{"compound": "trigonal NiPt2Rh3", "space_group": "P3m1", "method": "DFT-r2SCAN", "remark": "not the ground state", "volume per atom [Å3/atom]": 14}
{"compound": "monoclinic Al4Pd2CaSrSi2", "space_group": "C2", "system": "-2.4% isotropic strain within the (100) plane", "method": "DFT-PBEsol", "volume per atom [Å3/atom]": 18}
{"compound": "tetragonal SnAuSb", "space_group": "P4/nmm", "method": "optPBE-vdW", "volume per atom [Å3/atom]": 27}
{"compound": "monoclinic Co4V3TaGe4", "space_group": "Cm", "method": "DFT-PBEsol", "volume per atom [Å3/atom]": 13}
{"compound": "trigonal PtCo2PdGe2", "space_group": "P3m1", "method": "r2SCAN+rVV10", "volume per atom [Å3/atom]": 13}
{"compound": "orthorhombic Co4ZrHf2Ge2Si2", "space_group": "Immm", "method": "DFT-r2SCAN", "volume per atom [Å3/atom]": 14}
{"compound": "hexagonal NpBr3", "space_group": "P63/m", "system": "+0.8% isotropic strain within the (0001) plane", "method": "DFT-HSE06", "volume per atom [Å3/atom]": 31, "observed": "unstrained NpBr3 (P63/m): volume 29.73 Å³/atom (diffraction)"}
{"compound": "tetragonal NiW7", "space_group": "I4/mmm", "method": "EAM (force field)", "volume per atom [Å3/atom]": 16}
{"compound": "tetragonal Sn2GaFe5", "space_group": "I4/mmm", "method": "DFT-PBEsol", "volume per atom [Å3/atom]": 13}
{"compound": "rhombohedral SnPb4Se3Te2", "space_group": "R-3m", "method": "DFT-PBEsol", "volume per atom [Å3/atom]": 30}
{"compound": "hexagonal LiMg7", "space_group": "P-6m2", "method": "DFT-PBEsol", "volume per atom [Å3/atom]": 22}
{"compound": "triclinic SnCdGe2P3As", "space_group": "P1", "method": "DFT-r2SCAN", "volume per atom [Å3/atom]": 23}
{"compound": "CaO2", "space_group": "I4/mmm", "system": "at 12 GPa", "method": "DFT-HSE06", "volume per atom [Å3/atom]": 11}
{"compound": "cubic perovskite SrTaO3", "space_group": "Pm-3m", "system": "+1.5% biaxial strain in the (110) plane", "method": "AM05", "volume per atom [Å3/atom]": 13}
{"compound": "tetragonal SnIn3Pd12", "space_group": "P4/mmm", "method": "HSEsol", "volume per atom [Å3/atom]": 16}
{"compound": "monoclinic Ga3In2P4Sb", "space_group": "Cm", "system": "[010] axis strained uniaxially by +2.4%", "method": "PET-OMat-S (machine-learned potential)", "volume per atom [Å3/atom]": 25}
{"compound": "tetragonal MgBa5", "space_group": "P4/mmm", "method": "DFT-HSE06", "volume per atom [Å3/atom]": 60}
{"compound": "orthorhombic Ga4BPAs4", "space_group": "Imm2", "method": "PET-MAD-S 1.6 (machine-learned potential)", "volume per atom [Å3/atom]": 20}
{"compound": "Y4N3", "space_group": "R-3m", "method": "DFT-r2SCAN", "volume per atom [Å3/atom]": 17}
{"compound": "cubic TaBiCa2O6", "space_group": "Fm-3m", "method": "TPSS", "volume per atom [Å3/atom]": 15}
{"compound": "Al2B3As3Sb2", "space_group": "Imm2", "system": "+3% uniaxial strain along [010]", "method": "PET-OMat-S (machine-learned potential)", "volume per atom [Å3/atom]": 20}
{"compound": "Cd4STe3", "space_group": "P-43m", "method": "Stillinger-Weber (force field)", "volume per atom [Å3/atom]": 32}
{"compound": "RuAl2", "space_group": "Fddd", "system": "+1% biaxial strain in the (001) plane", "method": "DFT-r2SCAN", "volume per atom [Å3/atom]": 14}
{"compound": "cubic Rh7Ti", "space_group": "Fm-3m", "system": "+1% isotropic strain within the (110) plane", "method": "DFT-PBEsol", "volume per atom [Å3/atom]": 14}
{"compound": "triclinic C22H24O4", "space_group": "P-1", "method": "rVV10", "remark": "doubtful: the cell isn't fully relaxed", "volume per atom [Å3/atom]": 9}
{"compound": "orthorhombic SnPb3SeTe2S", "space_group": "Pmm2", "system": "ordering with Pmm2 symmetry, 46% of pairs unlike", "method": "PET-OMat-S (machine-learned potential)", "volume per atom [Å3/atom]": 32}
{"compound": "orthorhombic IrF4", "space_group": "Fdd2", "system": "under an applied pressure of 2.5 GPa", "method": "CHGNet 0.3.0 (machine-learned potential)", "volume per atom [Å3/atom]": 13}
{"compound": "tetragonal SnPbSe3", "space_group": "P4/mbm", "method": "AM05", "volume per atom [Å3/atom]": 28}
{"compound": "monoclinic CrAgBaTe3", "space_group": "P21/m", "system": "ferromagnetically ordered", "method": "DFT-PBEsol", "volume per atom [Å3/atom]": 27}
{"compound": "Au", "system": "[110] axis strained uniaxially by +2.4%", "method": "EAM (force field)", "volume per atom [Å3/atom]": 17, "observed": "unstrained Au (Fm-3m): volume 16.96 Å³/atom (diffraction)"}
{"compound": "rhombohedral Al3In4Sb7", "space_group": "R3m", "system": "-1.5% isotropic strain within the (0001) plane", "method": "DFT-PBEsol", "volume per atom [Å3/atom]": 32}
{"compound": "monoclinic C14H8S2", "space_group": "P21/c", "method": "HSE06+D3(BJ)", "volume per atom [Å3/atom]": 11, "observed": "volume 11.02 Å³/atom (123 K, diffraction)"}